First-principles data

[optPBE-vdW] Ir₂NiPt₂ (R-3m, #166): net magnetization = 0.11 μ_B/atom
[WC] K₂MgSiTe₄ (I-4, #82): formation energy = -0.69 eV atom⁻¹
[PBEsol+D3(BJ)] BaS3 (Aea2): calculated bandgap = 0.87 eV [measured: BaS3 (P-421m): band gap = 2.51 eV (nanostructure, diffuse reflectance)]
[HSE06+BSE] Hf₃TiO₈ (C2/m, #12): binding energy Eb of the lowest-energy direct exciton = 0.503 eV, index of refraction at 589 nm (excitons included) = 2.307
[r2SCAN meta-GGA] ScGaAl₂N₄ (Pmm2, #25), +4.5% equibiaxial strain in (001): cell length a = 3.341 Å, unit-cell edge length b = 6.699 Å, lattice parameter c = 4.253 Å, mass per unit volume = 3.919 g/cm³, mean nearest-neighbour distance = 1.954 Å, shortest bond length from Al to its first coordination sphere = 1.926 Å
[r2SCAN meta-GGA] BiGaO3 (R3c): cell length a = 5.528 Å, lattice parameter c = 13.74 Å, mass per unit volume = 8.949 g/cm³, mean nearest-neighbour distance = 1.998 Å
[GGA-PBEsol] In₂Al₂Sb₃As (P-4m2, #115): harmonic mean of the directional hole effective masses = 0.070 m₀, G_VRH = 26.14 GPa, isotropic Young's modulus in the Voigt–Reuss–Hill (VRH) scheme = 67.05 GPa, C11 = 91.78 GPa, C12 = 23.39 GPa
[r2SCAN+SOC] YHfCu₄ (P4/mmm, #123): D(E) averaged from about 0.2 eV below to about 0.2 eV above EF = 0.387 states/eV per atom
[RPA@r2SCAN] HgAu2ZnGa (P3m1) (remark: doubtful: it includes the strain energy of another functional's geometry): formation energy = -0.06 eV atom⁻¹
[HSE06 hybrid DFT] Ni₂ZrGe₂ (I4/mmm, #139) (remark: without LO-TO splitting): highest Γ-point phonon frequency = 303 cm⁻¹
[BEEF-vdW] AuCu₃ (I4/mmm, #139): mean atomic volume = 14.0 Å^3/atom [measured: AuCu3 (Pm-3m): volume = 13.08 Å³/atom (diffraction)]
[HISS] Sc₂S (P4/nmm, #129), +1.5% equibiaxial strain in (100): lowest q = 0 optical phonon frequency ν_opt (minus sign if imaginary) = 93.22 cm⁻¹
[PET-OMat-S (machine-learned potential)] Ca₂RuGa₃ (R-3m, #166): mean atomic volume = 19.4 Å^3/atom
[mBEEF] Na₂AuCoO₄ (Pm, #6) (remark: doubtful: it includes the strain energy of another functional's geometry): formation energy = -1.25 eV atom⁻¹
[DFT-LDA] BaAg₂S₂ (I4/mmm, #139): mean atomic volume = 21.0 Å^3/atom [measured: BaAg2S2 (P-3m1): volume = 23.97 Å³/atom (diffraction)]
[r2SCAN meta-GGA] SrPbWMoO₈ (I-4, #82): mean atomic volume = 14.8 Å^3/atom